DFT results

Formula & Space group & Theory & Remark & Result & observed \\
\hline
MgO & F-43m & LDA & - & bulk modulus K 132 GPa & MgO (periclase, Fm-3m): bulk modulus = 163 GPa (adiabatic) \\
ZrRuFeGe & F-43m & SevenNet-0 (machine-learned potential) & - & elastic tensor component C11 184.5 GPa; elastic tensor component C12 154.7 GPa; elastic tensor component C44 -61.98 GPa & - \\
ordered Hf0.25Ti0.5Zr0.25N & P3m1 & r²SCAN & - & volume 10.7 Å^3/atom & - \\
Ti4MoRu3 & P4/mmm & HSE & doubtful: it includes the strain energy of another functional's geometry & enthalpy of formation -0.75 eV/atom & - \\
Ti6GeSi2 & P-62m & r²SCAN & - & basal-plane resistivity due to electron-phonon scattering at room temperature 103.9 uOhm cm; phonon-limited resistivity along the c axis at room temperature 18.38 uOhm cm; electron-phonon mass enhancement parameter λ 0.328; conduction-electron mean free path at room temperature 5.744 nm & - \\
Ag2ScGaSSe3 & P1 & rev-vdW-DF2 & doubtful: it includes the strain energy of another functional's geometry & enthalpy of formation -0.72 eV/atom & - \\
CuAlS2 & C2 & GGA-PBEsol & without LO-TO splitting & top zone-centre optical mode 466 cm^-1 & CuAlS2 (I-42d): highest zone-centre phonon = 446 cm⁻¹ (single crystal, 300 K, Raman scattering) \\
LiRhSSe & R3m & HSE & - & computed bandgap energy 1.77 eV & - \\
rock-salt BaSe & - & N12-SX & - & computed bandgap energy 2.94 eV & band gap = 3.7 eV \\
ScTiCo2 & I4/mmm & vdW-DF-C09 & - & mean density of states in a window of roughly ±0.4 eV centred on EF 0.834 states/eV per atom; degree of spin polarisation around EF 10.16 %; largest atomic spin magnetic moment 0.562 μB & - \\
CaFeOS & P2_1 & GGA-PBEsol & - & GH 30.24 GPa; Hill Young's modulus EH 80.23 GPa; maximum zone-centre vibrational frequency of the computational cell 581.5 cm^-1; Poisson's ratio from the Hill-averaged bulk and shear moduli 0.327; polycrystalline longitudinal sound velocity 5.710 km/s; transverse acoustic velocity vT in polycrystalline form 2.897 km/s & - \\
ordered Sc0.5In0.25Al0.25N & P2/m & GGA-PBEsol & - & GH 131.5 GPa; Hill Young's modulus EH 326.9 GPa; Poisson's ratio from the Hill-averaged bulk and shear moduli 0.243; polycrystalline longitudinal sound velocity 8.392 km/s; transverse acoustic velocity vT in polycrystalline form 4.887 km/s & - \\